Calculated properties

formula; space group; case; theory; remark; result; observed
Nb2LuYO8; Cm; -; r2SCAN+D3(BJ)-ATM; doubtful; harmonic mean of the directional hole effective masses 9.273 m₀; -
In2Ga2N3As; Cm; -; HSE06; -; density of states within about 0.2 eV of the Fermi energy 0.092 states/eV per atom; -
ordered Si0.5Ge0.5; Imm2; biaxial ε_∥ = -0.8%, (001) plane; Tersoff (force field); without LO-TO splitting; maximum zone-center phonon frequency (no LO-TO splitting) 518 cm⁻¹; Si0.5Ge0.5 (diamond-type random alloy, Fd-3m): highest zone-centre phonon 490 cm⁻¹ (film, 300 K, Raman scattering)
SnSrO3; Cmcm; -1.6% uniaxial strain parallel to [100]; r2SCAN; -; "lattice parameter a 3.136 Å; unit cell dimension b 10.82 Å; lattice parameter c 7.715 Å; theoretical density 6.450 g/cc; average nearest-neighbor distance 2.163 Å; d_min(Sr–first shell) 2.485 Å"; unstrained SnSrO3 (perovskite, Pnma): density 6.434 g/cm³ (from unit-cell volume)
BiSAt; P2_1/m; -; HSE06+D3(BJ); -; lowest optical phonon frequency at Γ (imaginary shown as negative) 41.10 cm⁻¹; -
TiHf4Sc; Amm2; -; PET-OMAD-S (machine-learned potential); -; "Hill shear modulus 36.06 GPa; E_Hill 95.19 GPa; highest Γ-point phonon frequency of the simulation cell 202.1 cm⁻¹; mixing energy relative to ScTi5 and ScHf5 in the P-62m structure 18.13 meV per atom; VRH Poisson's ratio 0.320; longitudinal wave velocity of the polycrystalline aggregate 3.580 km s⁻¹"; -
Sr2CdP2; Cmc21; -; optB88-vdW; -; volume 27.4 Å^3/atom; -
In4NAs3; Amm2; biaxial ε_∥ = -2.25%, (001) plane; HSEsol; -; lowest optical phonon frequency at Γ (imaginary shown as negative) 34.89 cm⁻¹; -
MnHfBa2O6; Fm-3m; -; HSE06; "not the ground state; doubtful"; electron effective mass 0.52 m₀; -
LaYSi2; Amm2; cell parameters taken from CaLaSi2; BLYP; -; "density of states within about 0.2 eV of the Fermi energy 0.778 states/eV per atom; mean Fermi speed 2.895 10⁵ m/s"; -
MoZrSiGe; Pmm2; -; PET-OMAD-S (machine-learned potential); doubtful: it relaxed to a cell whose proportions differ from the given one's by over 8%; lowest optical phonon frequency at Γ (imaginary shown as negative) 78.88 cm⁻¹; -
Zn4SSe2Te; P3m1; -; LDA; -; volume 22.0 Å^3/atom; -
Rb2Li2PtO4; C2/m; -; mBEEF; doubtful: the cell isn't fully relaxed; electron effective mass 3.49 m₀; -
PdKCsH2; R3m; -; rSCAN; -; computed E_g^dir 2.205 eV; -
CdBeSi2As4; I-4; -; PBEsol; -; elastic Debye temperature θ_D 360.4 K; -
Ta2ZrTiN4; P3m1; -; HSE06; -; density of states within about 0.2 eV of the Fermi energy 0.255 states/eV per atom; -
Al4CuMo; R-3m; -; HSE12; -; density of states within about 0.2 eV of the Fermi energy 0.344 states/eV per atom; -
InRu2Zr; Cmmm; -; PBEsol; -; "density of states within about 0.4 eV of the Fermi energy 0.721 states/eV per atom; highest Γ-point phonon frequency of the simulation cell 233.4 cm⁻¹"; -
GaHgBr4; P-1; at 1.5 GPa; r2SCAN+D3(BJ); -; volume 28.6 Å^3/atom; -
BaPb2MgO; P4/mmm; -; PBEsol; -; bulk modulus B 48 GPa; -
MgB2C2; Pnnm; at 10 GPa; PET-MAD-S 1.6 (machine-learned potential); -; "κ_l,avg (300 K) 58.23 W/mK; average lattice thermal conductivity of the isotopically pure crystal at 300 K 66.39 W/mK"; -
Al5Ir; Pmmm; -; r2SCAN; -; density of states within about 0.2 eV of the Fermi energy 0.348 states/eV per atom; -
InAg7; Fm-3m; -; r2SCAN; -; volume 17.8 Å^3/atom; -
Cu2Co3La; P6/mmm; -; LDA; -; computed energy band gap 0.00 eV; -